TaNb2C3 in Immm, (001) surface, 4.8 Å film / DFT-PBEsol / vacuum work function: 3.88 eV
Ge2 Pt1(010) surface in Pnnm, 15.7 Å film / DFT-PBEsol / vacuum work function: 4.60 eV
Co2 Ni1 Si6(11-20) surface in P-3m1, 3.8 Å film / DFT (r2SCAN) / vacuum work function: 4.78 eV
Co1 Ni1 Si4(11-20) surface in R-3m, 9.4 Å film / WC / vacuum work function: 4.93 eV
LaAlGe in I41md, (110) surface, 7.7 Å film / DFT-PBE / vacuum work function: 3.56 eV
hcp Sc(10-10) surface, 14.4 Å film / r2SCAN+rVV10 / vacuum work function: 3.71 eV; vs lab value: Sc (P63/mmc): work function 3.5 eV
Co3 Ge2(11-20) surface in P-6m2, 3.9 Å film / DFT-PBE / vacuum work function: 4.59 eV
C1 Hf2 N1(10-10) surface in P-3m1, 11.0 Å film / DFT-PBEsol / vacuum work function: 3.41 eV
Ge1 Mo1 Si5 W2(010) surface in Cm, 9.2 Å film / WC / vacuum work function: 4.42 eV
Au1 In2 Sn2(001) surface in C2/m, 19.1 Å film / WC / vacuum work function: 4.01 eV
Hf3S4Se2, neutral S vacancy (site 2 of 2) in a sheet, 27-atom cell / DFT-PBEsol (remark: doubtful: the k-mesh, or the interpolation on it, may be too coarse) / vacuum work function: 4.96 eV
In in R-3m, (10-11) surface, 8.6 Å film / DFT-PBE / vacuum work function: 3.90 eV; vs lab value: In (I4/mmm): work function 4 eV
Mg1 N1 Se3 in R-3, sheet, 2 layers / DFT (LDA) / vacuum work function: 5.55 eV
Ag3O4 in P21/c, (010) surface, 9.2 Å film / DFT-PBEsol / vacuum work function: 6.14 eV
WMo3SeTe7 in Pm, sheet, 1 layer / rev-vdW-DF2 / vacuum work function: 4.42 eV
TiSSe in P3m1, sheet, 2 layers / PBE+D3(BJ) (remark: doubtful) / vacuum work function: 5.40 eV
IrCuAl2 in Cmme, (110) surface, 6.5 Å film / rev-vdW-DF2 / vacuum work function: 4.99 eV
Cu2Sb-type MnAlGe(100) surface in P4/nmm, 3.8 Å film / optB86b-vdW / vacuum work function: 4.62 eV
Al3 As2 Y2, (001) film, about 14 Å thick (on the ordered crystal's own axes), with Bi for the outermost As / PW91 / vacuum work function: 3.82 eV
Br6 Os1 Rb2(111) surface in Fm-3m, 11.9 Å film / DFT (r2SCAN) / vacuum work function: 5.09 eV
C3 Ta2 Zr1(10-10) surface in P-3m1, 8.3 Å film / DFT-PBEsol / vacuum work function: 4.50 eV
Mo1 Re1 Se4 in Cm, sheet, 2 layers / rev-vdW-DF2 / vacuum work function: 4.47 eV
L12 TiZn3(111) surface in Pm-3m, 8.9 Å film / DFT-PBEsol / vacuum work function: 4.15 eV
beta-tin Si(001) surface, 4.0 Å film / DFT (LDA) / vacuum work function: 4.24 eV; vs lab value: Si (Fd-3m): work function 4.8 eV (single crystal, (001) face, clean 2x1 reconstructed surface, doping below 1e18 cm-3, photoemission yield spectroscopy)